[LDA] Bi₈PtZnRh₂ (space group I4/mmm): calculated band gap = 0.00 eV
[r²SCAN] GaIn₄Au₃Ba₂ (space group P4̄m2), -1% isotropic strain within the (100) plane: calculated band gap = 0.00 eV
[HSE12s] Ti₄Si₃O (space group Cmmm): calculated band gap = 0.00 eV
[GW (G0W0@PBE)] RbBrCl₂ (space group R3̄m), +2% isotropic strain within the (0001) plane: calculated band gap = 5.09 eV
[HSE] ordered Sc₀.₆Ga₀.₄N (space group I4̄m2): calculated band gap = 3.24 eV
[LDA] CaMgAg3AuIn2 (space group R-3m): calculated band gap = 0.00 eV
[LDA] PdHf₃ (space group Pm3̄n): calculated band gap = 0.00 eV
[WC] IrBa₂O₄ (space group I4/mmm), +2% isotropic strain within the (001) plane: calculated band gap = 0.00 eV; vs observed: IrBa2O4 (I4/mmm): band gap = 0.11 eV (film, 295 K, optical absorption edge)